Computed values

## zincblende MgTe
PET-MAD-S 1.6 (machine-learned potential) results
cell volume per atom: 33.7 A^3/atom
experiment: MgTe (P63mc): volume = 33.00 Å³/atom (diffraction)